compound  symmetry  case  method  remark  result  experimental value
Cd3Pb2SiCl18  -  2D form, on the lattice of Zn3Pb2SiCl18  DFT-PBEsol  -  IP 7.6 eV  -
Nb3TiO8  P2/m  -  DFT-PBEsol  -  minimum first-shell distance around Nb 2.007 Å; distance from Nb to its farthest first-shell neighbor 2.061 Å  -
NbWSSe3  P3m1  +3% biaxial strain in the (0001) plane  optB86b-vdW  -  density of electronic states g(E) within roughly 0.2 eV on either side of the Fermi level 0.512 states/eV per atom  -
TaNbP2  Pmm2  Pmm2 order with 12% unlike pairs  LAK  doubtful: it includes the strain energy of another functional's geometry  energy measured from that of the Pmm2 ordering with an unlike-pair fraction of 25% 0.643 meV per atom  -
PbCd2S3  Cmmm  -  PBE+rVV10L  doubtful: it includes the strain energy of another functional's geometry  formation energy -0.3 eV per atom  -
MgTiO3  P4mm  -  DFT-HSE06  -  calculated smallest direct gap 5.015 eV  MgTiO3 (geikielite, R-3): band gap = 3.7 eV
IrNiCu2Al4  Pmmm  -  PET-OMat-S (machine-learned potential)  without LO-TO splitting  highest-frequency Γ mode without LO–TO splitting 380 cm⁻¹  -
MnFePtNi9  P4mm  -  DFT-r2SCAN  doubtful: it includes the strain energy of another functional's geometry  formation energy -0.1 eV per atom  -
Ti2Rh  I4/mcm  -  DFT-PBEsol  -  atomic volume 16 Å3/atom  -
H2NbSbO6  R-3  -  DFT-PBE  -  formation energy -1.5 eV per atom  -
ordered Si2.5Ge0.5N4  Pm  -  mBJ  -  calculated smallest direct gap 5.543 eV  -
MoSSe  P63mc  -  rev-vdW-DF2  doubtful: it includes the strain energy of another functional's geometry  formation energy -0.9 eV per atom  -
PtSeTe  P3m1  -  r2SCAN+rVV10  -  wavenumber of the lowest-lying optical phonon at the Brillouin zone centre (negative if imaginary) 132.2 cm⁻¹  -
SnBiSbTe4  -  2D form, -1.5% biaxial strain in its plane  HSE06@PBE  doubtful: the step to a band edge, which was taken from another method's bands, may not hold here  calculated band gap Eg 0.9 eV  -
Ga3AlO6  R3  +1.5% biaxial strain in the (0001) plane  PBE0@PBE  -  calculated smallest direct gap 5.138 eV  Al0.5Ga1.5O3 (alloy, monoclinic beta, C2/m): band gap = 5.15 eV (film, XPS energy loss onset)
GeGa2Te4  R-3m  +2.4% biaxial strain in the (0001) plane  rev-vdW-DF2  -  atomic volume 27 Å3/atom  -
AlBN2  P3m1  +1.5% shear strain between [1-100] and [11-20]  PET-MAD-S 1.6 (machine-learned potential)  without LO-TO splitting  highest-frequency Γ mode without LO–TO splitting 1046 cm⁻¹  -
ordered Sc0.8Al0.2N  C2/m  -  SevenNet-l3i5+D3(BJ) (machine-learned potential)  -  G_VRH 138.7 GPa; VRH Young's modulus 341.9 GPa; νH 0.232; longitudinal wave velocity of the polycrystalline aggregate 9.615 km s⁻¹; polycrystalline transverse sound velocity 5.679 km s⁻¹; Debye temperature from elastic wave velocities 850.4 K  -
CsH2SbO4  P21  -2.25% biaxial strain in the (001) plane  revPBE  -  atomic volume 19 Å3/atom  -
AuCu3-type LaTl3  -  -  DFT-r2SCAN  -  B0 51 GPa  -
GaN  -  2D form  DFT (LDA)  -  calculated band gap Eg 2.1 eV  -
wurtzite SiGe  P63mc  -  GW (G₀W₀@PBE)  -  calculated smallest direct gap 1.106 eV  -
RuCo  P3m1  -  DFT-PBE  doubtful: it includes the strain energy of another functional's geometry  formation energy 0.1 eV per atom  -
zinc-blende CdS  F-43m  -  GW (G₀W₀@LDA)  -  calculated band gap Eg 2.0 eV  band gap = 2.5 eV (cubic, direct)